At the DFT-HSE06 level, YAP (YAlO<sub>3</sub>) shows a calculated band gap of 7.44 eV.

According to HLE17, Li<sub>2</sub>In<sub>2</sub>GeSe<sub>6</sub> (space group #9) (structure relaxed with r2SCAN+rVV10) has a calculated band gap of 1.73 eV. As measured, Li2In2GeSe6 (Cc) has a band gap of 2.3 eV.

At the HSE06 with spin-orbit coupling level, monoclinic SrAl<sub>2</sub>O<sub>4</sub> (r2SCAN-optimized structure) shows a calculated band gap of 5.95 eV. Experimentally, SrAl2O4 (P21) has a band gap of 6.5 eV.

At the vdW-DF2 level, KAl<sub>3</sub>(SO<sub>4</sub>)<sub>2</sub>(OH)<sub>6</sub> (space group #166) shows a calculated band gap of 5.26 eV.